First-principles data

DFT-r2SCAN gives La₂MgO₄ [I4/mmm] an orientation-averaged dn/dp of 0.88 10⁻³ per GPa, a maximum stress-optic coefficient of 2.35 per TPa, a maximum acousto-optical figure of merit n⁶p²/(ρv³) for longitudinal sound waves of 0.48 10⁻¹⁵ s³/kg and a largest Brillouin scattering figure of merit n⁷p²/ρv of 39.9 10⁻⁹ m² s/kg.
r2SCAN+rVV10 predicts that KGeI₃ (potassium germanium triiodide) [Cc] (remark: without LO-TO splitting) has a highest optical phonon frequency at Γ of 166 cm^-1.
DFT-r2SCAN gives rock-salt ZrC [Fm-3m] a volume of 13 Å³ per atom. Experiment gives it a volume of 12.98 Å³/atom (298 K, diffraction).
DFT-PBE predicts that LaPd₂B₂C [I4/mmm] has a volume of 14 Å³ per atom.
DFT-r2SCAN predicts that Y₂Br₃ (yttrium sesquibromide) [C2/m] has an ε∞ of 6.93.
DFT-r2SCAN gives Nb₂Sn [Cmcm] a volume of 19 Å³ per atom.
r2SCAN, static, by perturbation theory gives Ca(OH)Cl [P63mc] a powder-averaged static SHG coefficient of 0.49 pm/V and a maximum static SHG coefficient for parallel polarizations of 1.04 pm/V.
r2SCAN+rVV10 gives Cs₃Cu₃P₂ [R3̄m] an orientation-averaged dn/dp of 42.23 10⁻³ per GPa, a maximum stress-optic coefficient of 59.2 per TPa, a maximum acousto-optical figure of merit n⁶p²/(ρv³) for longitudinal sound waves of 94.41 10⁻¹⁵ s³/kg and a largest Brillouin scattering figure of merit n⁷p²/ρv of 1187.1 10⁻⁹ m² s/kg.
DFT-r2SCAN predicts that Na2Sm2Hg2Tl3 [P-3m1] has a volume of 27 Å³ per atom.
DFT-r2SCAN predicts that Rb₂As₃ [Fmmm] has a magnetization M of 0.0 μB per atom.
r2SCAN+rVV10 predicts that KAuO₂ (potassium aurate(III)) [Pmmm] has a volume of 15 Å³ per atom. In experiments on it, the volume is 15.75 Å³/atom (diffraction).
PBEsol with independent particles and HSE06's gap, at 589 nm predicts that Cs₂VOF₅ [I4mm] (gap: HSE06, wavelength: 589, thickness: 500) has a refractive index n at 589 nm (below the direct band gap) of 1.66 and a double refraction at 589 nm (if that is longer than the direct-gap wavelength) of 0.130.
r2SCAN, from the optical spectrum predicts that AgCd₂NbF₆ [P3̄1m] has an intraband plasma frequency of 4.74 eV.
DFT-PBEsol predicts that LaZn5 [P6/mmm] has an electrical resistivity at 300 K of 30 uOhm cm.
DFT-r2SCAN gives HP3-silicon(IV) sulfide a calculated density of 2.28 g/cm^3 and an E_coh per atom of 4.26 eV per atom. In experiments on SiS2 (Ibam), the cohesive energy is 4.21 eV per atom (heats of formation). In experiments on SiS2 (orthorhombic, Ibam), the density is 2.04 g/cm³.
DFT-PBEsol predicts that Ba₂PbBi₂ [Immm] (remark: metallic, and in good metals electrons carry most of the heat) has a Debye sound velocity of 1.65 km s⁻¹, a highest acoustic velocity v_max over all propagation directions of 3.04 km s⁻¹, a minimum acoustic velocity v_min over all propagation directions of 1.11 km s⁻¹, an acoustic impedance Z (polycrystal) of 21.6 MRayl and an amorphous limit of the lattice thermal conductivity at 300 K from the Cahill model of 0.28 W/mK.
r2SCAN+rVV10 predicts that Cs₂Se₃ [Cmc2₁] has a calculated density of 4.51 g/cm^3, a decomposition energy ΔEd (compound minus competing phases) of -35 meV per atom and an E_coh per atom of 2.95 eV per atom.
DFT-HSE06 gives NaInCl₂ [P4/mmm] a computed minimum direct band gap of 1.59 eV.
phonons alone in r2SCAN, at 300 K predicts that Li₄Pd₂HF [P6̄m2] has a r2SCAN electron mean free path at 300 K of 34.6 nm.
DFT-r2SCAN predicts that W₂ReB₁₂ [Cmcm] has a magnetization M of 0.0 μB per atom.
DFT-r2SCAN gives La3Cd5Zn [P-62m] (remark: the magnetic order is undecided) a maximum on-site magnetic moment of 0.07 μB, a saturation magnetisation μ_0M_s of 0.02 T, an absolute value of the spin polarization at EF of 5 % and a min(E_non-FM) − EFM of 3 meV per magnetic atom.
DFT-r2SCAN gives Sc₃Zr₂Si₃ [P6₃/mcm] an enthalpy of formation of -0.8 eV per atom.
DFT-HSE06 predicts that YbMg2Sb2 [P-3m1] has a computed E_gap of 0.8 eV.
DFT-r2SCAN predicts that NaTaO₃ (sodium metatantalate) [R3m] has a calculated density of 6.81 g/cm^3 and a decomposition energy ΔEd (compound minus competing phases) of 15 meV per atom. Experimentally, NaTaO3 (perovskite type, Pnma) has a density of 7.119 g/cm³ (X-ray cell volume).
DFT-r2SCAN gives K₂Nb₂O₅ [P4/mmm] a calculated density of 4.49 g/cm^3, an E_coh per atom of 5.67 eV per atom and a DOS at EF of 0.276 per eV per atom.
r2SCAN+rVV10 gives C₄H₃ON [P1̄] an enthalpy of formation of -0.3 eV per atom.
DFT-r2SCAN predicts that AgRhS₂ [R3̄m] has a mh* along the heaviest direction of 1.70 mₑ, a density of states effective mass of holes mdh of 5.70 mₑ, an energy separation to the next band at the valence band maximum of 0.13 eV, a closest approach in energy of the top valence band to the next lower band around the VBM of 0.02 eV, a contrast between the preferred directions of electrons and holes of 1.5 and a max(⟨me*⟩, ⟨mh*⟩) of 1.31 mₑ.
DFT-r2SCAN predicts that YB2C2 [P4/mbm] has an ω_max(Γ) without LO-TO splitting of 1337 cm^-1, a frequency of the lowest-lying optical mode of 156 cm^-1 and a frequency ω for in-phase motion of yttrium and its periodic copies of 162 cm^-1.
r2SCAN+rVV10 predicts that TbPb₂Bi [P4/mmm] has an enthalpy of formation of -0.4 eV per atom.
r2SCAN+rVV10, from the Fermi surface predicts that 1T-rhodium ditelluride [P3̄m1] has a ⟨ωp⟩ of 5.33 eV.
DFT-r2SCAN gives CaAu₂Si₂ [I4/mmm] an enthalpy of formation of -0.5 eV per atom.
RPBE against the same structure gives B2 LuAu [Pm3̄m] (compare: structure) an E − E_ref (RPBE, ref: lower-energy structure in the trial report) of 5 meV per atom.